Computed values

## OsLa2NaO6 [P2_1/c]
HSE06 results
computed least direct gap: 2.70 eV

## Na2SiO3 [Cmc21]
HSE06 results
computed least direct gap: 6.06 eV

## InAsTe [Pnma]
HSE06 results
computed least direct gap: 0.77 eV

## zircon-type VScO4 [I4_1/amd]
HSE06 results
computed least direct gap: 4.16 eV
lab value: optical gap 3.49 eV (77 K, lowest band of the luminescence excitation spectrum)

## TiIn2O5 [Pnma]
HSE06 results
computed least direct gap: 3.71 eV

## AlHg2AgTe4 [I-42m]
HSE06 results
computed least direct gap: 0.97 eV
computed band gap with spin-orbit coupling: 0.70 eV

## Rb2P2S6 [Immm]
HSE06 results
computed least direct gap: 2.84 eV

## CdDyCsSe3 [Cmcm]
HSE06 results
remark: 4f levels left out
computed least direct gap: 3.12 eV
lab value: band gap 2.57 eV (single crystal, (010) face)